DFT results

With LDA, we obtain for ordered CsAl0.5Ga0.5S2 (space group C2) (+2.4% (001) biaxial strain) a calculated smallest direct gap of 2.834 eV. With HSE06@PBE, we obtain for Hf4O7S (space group P1) (-1% [010] uniaxial strain) a calculated smallest direct gap of 4.920 eV. With HSEsol, we obtain for a freestanding sheet of HfSSe3Sn (remark: doubtful: the step to a band edge, which was taken from another method's bands, may not hold here) a calculated smallest direct gap of 1.150 eV. Calculations on BaS3Sr2 (space group P-3m1) with GW (G0W0 from PBE) yield a calculated smallest direct gap of 4.047 eV. Calculations on BaCd2P2 (space group P-3m1) (+0.8% (0001) biaxial strain) with HSE06 yield a calculated smallest direct gap of 1.180 eV. Experiment gives unstrained BaCd2P2 (P-3m1) a band gap of 1.46 eV (powder, photoluminescence). Calculations on HfO4Sn (space group Cmmm) with revPBE yield a calculated smallest direct gap of 2.489 eV. With HSE06+D3(BJ), we obtain for 3R-CuLaO2 (-0.75% (0001) biaxial strain) (remark: doubtful: the step to a band edge, which was taken from another method's bands, may not hold here) a calculated smallest direct gap of 4.210 eV. With vdW-DF2, we obtain for cubic BaZrO3 (space group Pm-3m) (+0.8% uniaxial strain along [111]) a calculated smallest direct gap of 3.308 eV. Measurements on unstrained BaZrO3 (cubic perovskite, Pm-3m) find a smallest direct gap of 5.3 eV (Gamma-Gamma).